Calculations on Ba16O15S (Im-3m) with DFT (PBEsol) yield an incompressibility of 74 GPa. Calculations on Nb4SnC3 (P63/mmc) with DFT (PBEsol) yield an incompressibility of 228 GPa. With DFT (r2SCAN), we obtain for Sc2NbNi9 (P4/mmm) an incompressibility of 181 GPa. With DFT (r2SCAN), we obtain for Al9La5 (R-3m) an incompressibility of 65 GPa. When Cu2V2O7 (C2/c) is measured, the bulk modulus is 53.9 GPa (single crystal, single-crystal X-ray diffraction in helium). With r2SCAN+U+rVV10, we obtain for beta-copper divanadate (C2/c) an incompressibility of 84 GPa. With r2SCAN+rVV10, we obtain for Ga2GeSb2Si (P3m1) an incompressibility of 61 GPa. Calculations on CoIr5 (Cmmm) with DFT (r2SCAN) yield an incompressibility of 336 GPa. When In2O3 (cubic, Ia-3) is measured, the bulk modulus is 178.9 GPa. With DFT (r2SCAN), we obtain for Rh2O3(II)-type diindium trioxide an incompressibility of 183 GPa. Calculations on Th4Ge3N2 (C2/m) with DFT (r2SCAN) yield an incompressibility of 71 GPa. Calculations on nickel(II) metavanadate (C2/c) with r2SCAN+U yield an incompressibility of 71 GPa. With DFT (r2SCAN), we obtain for La2Ga2Ge (Cmcm) an incompressibility of 69 GPa. With DFT (r2SCAN), we obtain for Na2Zn3 (Immm) an incompressibility of 32 GPa.